First-principles data

LiCrGe2O6 pyroxene | optB86b-vdW | modulus of elasticity in shear (isotropic): 57.5 GPa | polycrystalline Young's modulus E: 146 GPa | Poisson coefficient ν in the isotropic approximation: 0.272 | stiffness matrix element C11: 191 GPa | stiffness matrix element C12: 84.1 GPa | stiffness matrix element C13: 71.5 GPa
C15 CaAl2 (Fd-3m) | rVV10 | modulus of elasticity in shear (isotropic): 41.8 GPa | polycrystalline Young's modulus E: 101 GPa | Poisson coefficient ν in the isotropic approximation: 0.210 | stiffness matrix element C11: 115 GPa | stiffness matrix element C12: 29.9 GPa | stiffness matrix element C13: 29.9 GPa; vs measured: Young's modulus = 85.5 GPa (nanoindentation), C11 = 97 GPa